Calculated properties

HSE06 gives calcite-type InBO3 a calculated energy band gap of 4.70 eV. In the lab, it shows a band gap of 5.4 eV (powder). r2SCAN+rVV10 gives In2Se3 (Fddd) a calculated energy band gap of 0.68 eV. In the lab, In2Se3 (α) shows a band gap of 1.2 eV. r2SCAN+rVV10 gives In19Se18 (P-3m1) a bulk modulus B of 15 GPa. PBEsol gives the (30-31) Mo3WN4 surface (P63mc) a surface formation energy of 2.37 J m⁻².